ushkovite (MgFe2(PO4)2(OH)2·8H2O): theory against experiment

Volume
- calculated, r2SCAN+U: 8.54 Å³/atom
- expt.: 8.58 Å³/atom (diffraction)

Density
- calculated, r2SCAN+U: 2.39 g/cm³
- expt.: 2.38 g/cm³ (ushkovite, single crystal, measured specific gravity)